- TiGe₂SiO₈ (Pmmn): MACE-MPA-0 (machine-learned potential) bulk modulus 219 GPa
- NiPd, (110) slab, roughly 8 Å in thickness, a {100} face of the cubic parent, outermost nickel substituted with cobalt: PBE density of states within about 0.2 eV of the Fermi level 1.622 states/eV per atom, spin polarisation near the Fermi level -79.95 %, largest spin moment on one atom 2.098 μB
- NbP (I41md), (110) surface, 3.5 Å film: WC calculated band gap 0.00 eV; vs expt.: bulk NbP (I41md): band gap = 0 eV (a metal, no gap)
- (11-20) TiNbAlC surface (P-6m2), 4.6 Å thick: PBEsol mean distance to the nearest neighbour 2.220 Å, distance between the film's outermost nuclei 2.964 Å, shortest distance between two atoms 2.004 Å